Simulation summary

Within DFT-PBEsol, a (001) slab of Au-In-Bi compound AuIn<sub>8</sub>Bi<sub>2</sub> [No. 12] (14.5 Å film) is found to have an electron work function of 4.0 eV. TaW<sub>3</sub>Mo<sub>2</sub>N<sub>6</sub> (tantalum tungsten molybdenum nitride) [No. 156] was studied in DFT-PBEsol, where its B<sub>0</sub> equals 292 GPa. Within DFT-r2SCAN, Ir<sub>Ca</sub> in powellite (CaMoO<sub>4</sub>) (1 in 8) is found to have a net spin magnetic moment per cell of 3 μ_B and a maximum site-projected spin moment of 2.197 μ_B. Ni<sub>Zn</sub> in chalcopyrite ZnGeAs<sub>2</sub> [No. 122] (10% Ni) was studied in DFT-r2SCAN, where its unit cell dimension a equals 5.667 angstrom, its c equals 11.13 angstrom, its doped-site bond distance d<sub>avg</sub>, averaged over the 4 nearest neighbours equals 2.309 angstrom and its per-atom volume change ΔV/V<sub>0</sub> equals -0.837 %. Within rVV10, V<sub>S</sub><sup>×</sup> (site 3 of 7) in W<sub>3</sub>SnS<sub>7</sub>Se [No. 156] (36-atom cell) (remark: doubtful: the cells may differ in a second way, such as a distortion that only some of them made, so their differences needn't come from the stated change) is found to have a density of states within about 0.4 eV of the Fermi energy of 0.052 states/eV per atom. A (11-20) slab of SrZnBiH (strontium zinc bismuth hydride) [No. 156] (9.0 Å film) was studied in DFT-PBEsol, where its ionization potential (IP) equals 4.3 eV. A (110) slab of Nb-W-Mo compound NbW<sub>2</sub>Mo [No. 225] (6.7 Å film) was studied in DFT-r2SCAN, where its mean nearest-neighbour (NN) spacing equals 2.701 angstrom, its height difference between the highest and lowest nuclei in the film equals 4.616 angstrom and its minimum atomic pair distance r<sub>min</sub> equals 2.672 angstrom. A neutral F interstitial in BiSF [Pnma] (24-atom cell, from the pure elements) was studied in SevenNet-l3i5+D3(BJ) (machine-learned potential), where its defect formation enthalpy ΔH<sub>f</sub> equals -1.0 eV. Within DFT-r2SCAN, In<sub>Al</sub><sup>×</sup> (site 5 of 5) in In<sub>3</sub>Al<sub>5</sub>N<sub>7</sub>P [No. 156] (48-atom cell) is found to have a density of states within about 0.4 eV of the Fermi energy of 0.126 states/eV per atom. A freestanding sheet of TaWS<sub>3</sub>Se was studied in DFT-HSE06, where its density of states within about 0.4 eV of the Fermi energy equals 0.267 states/eV per atom. A neutral Zn vacancy (site 1 of 2) in BaSrZn2 [R3m] (28-atom cell) was studied in SOGGA, where its density of states within about 0.4 eV of the Fermi energy equals 1.004 states/eV per atom. Within TASK, GaS [C2/m] is found to have a computed band-gap energy of 3.1 eV. As measured, GaS (beta polytype, hexagonal, P63/mmc) has a band gap of 2.59 eV (77 K).